Calculated properties

According to HSE06@PBE, CSi7 (space group No. 121) has a calculated band gap of 0.95 eV.
At the r2SCAN level, nickel chromate (space group No. 63) (under uniaxial strain of +1% in the [100] direction) shows a magnetic moment of 0.33 μB per atom.
According to PBE, CaSbCl (space group No. 69) (keeping the CaSbBr lattice) has a density of states within about 0.2 eV of the Fermi level of 0.219 states/eV per atom.
At the LAK level, VWO4 (space group Cmmm) (at 5 GPa) shows a magnetic moment of 0.36 μB per atom.
At the r2SCAN level, Pb2MgSSe2 (space group No. 71) (under biaxial strain of +2% in the (010) plane) shows a calculated smallest direct gap of 1.417 eV.
At the PBEsol level, IrCoCuAl (space group No. 216) shows a formation energy of -0.25 eV per atom.
According to SevenNet-l3i5+D3(BJ) (machine-learned potential), rhombohedral molybdenum disulfide (under biaxial strain of +0.75% in the (0001) plane) (remark: without LO-TO splitting) has a highest zone-center phonon of 456 cm⁻¹. Experiment gives unstrained MoS2 (P63/mmc) a highest zone-centre phonon of 470 cm⁻¹ (300 K, infrared reflectivity).
At the vdW-DF-cx level, NbTi3O8 (space group P2/m) (-1% biaxial strain in the (010) plane) shows a volume of 10.6 Å³ per atom.
According to PBEsol, ZrNiGe2 (space group No. 31) (under biaxial strain of +2% in the (010) plane) has a volume of 16.1 Å³ per atom.
At the rev-vdW-DF2 level, orthorhombic germanium selenide shows a volume of 23.4 Å³ per atom. In the lab, GeSe (Pnma) shows a volume of 22.57 Å³/atom (diffraction).
According to BLYP, TiWN2 (space group No. 25) has a calculated band gap of 0.00 eV.
According to MACE-MPA-0 (machine-learned potential), BaAl2ZrO6 (space group No. 123) has a shear modulus (Hill average) of 109.6 GPa, a Young's modulus (Hill average) of 272.2 GPa, an elastic constant C11 of 286.4 GPa, an elastic constant C12 of 153.7 GPa, an elastic constant C13 of 100.5 GPa and an elastic constant C33 of 298.6 GPa.